We ran r2SCAN on the Ba-Zn-Ga compound Ba3Zn2Ga2 (C2/m, no. 12) and found that its NN Ga–Ga separation is 2.50 Å, its shortest Zn–Ga distance is 2.55 Å and its shortest Ba–Zn distance is 3.37 Å. We ran r2SCAN on Ag6InAl2 (C2/c) and found that its per-atom electron population of the occupied Ag(4d) states is 9.8, its mean energy of the filled silver 4d states measured from the Fermi level is -5.57 eV, its per-atom electron population of the occupied In(5s) states is 1.3, its mean energy of the filled indium 5s states measured from the Fermi level is -5.98 eV, its per-atom electron population of the occupied In(5p) states is 2.5 and its mean energy of the filled indium 5p states measured from the Fermi level is -3.65 eV. In experiments on NbS3 (P-1), the band gap is 1.0 eV (photoconduction edge). When triclinic NbS3 is calculated with r2SCAN + SOC, the SOC-corrected r2SCAN band gap is 0.47 eV. We ran r2SCAN on titanium tantalum niobium carbide (TiTaNb2C4) (P2/m, no. 10) and found that its wavelength at the reflectance minimum is 490 nm and its R at the reflectance dip is 33 %.